Computed values

Task: estimate the DFT (PBE) result for Mn2Fe3PdNi4 in P4mm (+1.5% uniaxial strain along [110], other dimensions held).
Answer: mean density of states in a window of roughly ±0.2 eV centred on EF 0.797 states/eV per atom, spin polarization near the Fermi level -53.73 %, highest spin moment of any atom 3.565 μ_B, E_strained − E_unstrained 1.876 meV/atom and uniaxial stress σ (positive in tension) 3.185 GPa

Q: What does CHGNet 0.3.0 (machine-learned potential) give for CsCl-type RuAl (-3% biaxial strain in the (001) plane)?
A: The V/N is 13.2 Å³/atom.
In experiments on unstrained RuAl (Pm-3m), the volume is 13.39 Å³/atom (diffraction).